Simulation summary

We ran GGA-PBE on Al1 Ga1 P2 in P3m1, no. 156 and found that its lowest optical phonon at the zone centre (negative if imaginary) is 91.24 cm⁻¹.

When Al1 B2 In1 Sb4 in Cm, no. 8 is calculated with GGA-PBEsol, the volume is 24.5 Å³/atom.

We ran GLLB-SC on Ba2 F1 N1 in P-3m1, no. 164 (biaxial ε_∥ = +3%, (0001) plane) (remark: doubtful) and found that its electron effective mass is 0.78 m_e.

We ran GGA-PBEsol on SnSi11 in P-4m2 (+2% biaxial strain in the (001) plane) and found that its lowest optical phonon at the zone centre (negative if imaginary) is 65.78 cm⁻¹.

When a sheet of BaPbSn2F8 (-1.5% biaxial strain in its plane) is calculated with PBE+D3(BJ), the energy relative to the unstrained cell is 2.645 meV/atom and the mean in-plane stress, positive in tension is -0.968 N/m.

When Hg2 S1 Se1 in P-4m2, no. 115 is calculated with GGA-PBEsol, the shear modulus (Hill average) is 14.43 GPa, the Young's modulus (Hill average) is 39.82 GPa, the elastic constant C11 is 81.54 GPa, the elastic constant C12 is 34.66 GPa, the elastic constant C13 is 50.17 GPa and the elastic constant C33 is 66.01 GPa.

We ran PBE0 on germanium(IV) nitride (Ge3N4) in I-43d, no. 220 and found that its calculated band gap is 4.18 eV.

When cubic barium titanium oxide in Pm-3m, no. 221 (biaxial ε_∥ = +2%, (001) plane) is calculated with GGA-PBE, the energy relative to the unstrained cell is 9.188 meV/atom and the mean in-plane stress, positive in tension is 5.596 GPa.

When In1 Nb1 O2 in R-3m, no. 166 is calculated with MACE-MPA-0 (machine-learned potential) (remark: without LO-TO splitting), the highest zone-center phonon is 443 cm-1.

We ran HSE06@PBE on wurtzite CdTe in P63mc and found that its calculated smallest direct gap is 1.498 eV. Experimentally, CdTe (P63mc) has a band gap of 1.47 eV (film, UV-Vis absorption).

We ran GGA-PBE on stannite Cu2ZnSiTe4 in I-42m, no. 121 (in the unit cell of Cu2CdSiTe4) (remark: doubtful: the gap is so narrow that the bands may be crossed or inverted) and found that its calculated smallest direct gap is 0.136 eV. As measured, unstrained Cu2ZnSiTe4 (stannite, I-42m) has a band gap of 1.47 eV (300 K, direct).

We ran AM05 on MoGa4 in Immm (remark: doubtful) and found that its density of states within about 0.2 eV of the Fermi level is 0.257 states/eV per atom.

We ran GGA-PBEsol on mercuric arsenide (Hg3As2) in Pn-3m, no. 224 and found that its density is 9.370 g/cm³, its mean distance to the nearest neighbour is 2.786 Å, its lattice constant a is 6.434 Å and its mean distance from the Hg site to its 4 nearest neighbours is 2.786 Å.

When Co4 Cr1 O8 Sb1 in C2/m, no. 12 is calculated with PBE+U, the formation energy is -1.69 eV/atom.

When S2 Se4 Sn3 in P3m1, no. 156 (+0.75% [1-100] uniaxial strain) is calculated with HSE06@PBE, the calculated band gap is 1.26 eV.

We ran PBE0 on AlIn2GaO6 in R3 and found that its calculated band gap is 4.29 eV.

When Al1 Br2 P2 Sb1 in P2/m, no. 10 (at a pressure of 4 GPa) is calculated with GGA-PBEsol, the density of states within about 0.2 eV of the Fermi level is 0.233 states/eV per atom.

We ran GGA-PBE on LaLuO3 in P3m1 (+1.2% biaxial strain in the (0001) plane) and found that its strain normal to the (0001) plane is -1.312 %.

When MgCd2MnS4 in Pm is calculated with GGA-PBEsol, the lattice constant a is 6.556 Å, the lattice constant b is 4.055 Å, the lattice constant c is 6.990 Å, the density is 3.863 g/cm³, the mean distance to the nearest neighbour is 2.433 Å and the β of the conventional cell is 90.07 °.

When Co2 Pt3 Si10 in I4/mmm, no. 139 (at a pressure of 1.5 GPa) is calculated with r²SCAN, the density of states within about 0.4 eV of the Fermi level is 0.160 states/eV per atom.

We ran GGA-PBE on rock-salt zinc(II) oxide (under biaxial strain of +4.5% in the (001) plane, other dimensions fixed) and found that its mean distance to the nearest neighbour is 2.169 Å, its shortest distance from O to its first shell of neighbours is 2.169 Å and its longest distance from O to its first shell of neighbours is 2.267 Å.

We ran r2SCANh on potassium wolframate (K2WO4) in C2/m, no. 12 (at a pressure of 12 GPa) and found that its calculated band gap is 6.25 eV.

We ran GGA-PBE on wurtzite magnesium telluride (biaxial ε_∥ = -2.4%, (0001) plane) and found that its energy relative to the unstrained cell is 7.700 meV/atom and its mean in-plane stress, positive in tension is -1.516 GPa.

We ran PET-OMAD-S (machine-learned potential) on In3AlN4 in Pm (+1.5% biaxial strain in the (001) plane) and found that its energy relative to the unstrained cell is 4.858 meV/atom and its mean in-plane stress, positive in tension is 3.635 GPa.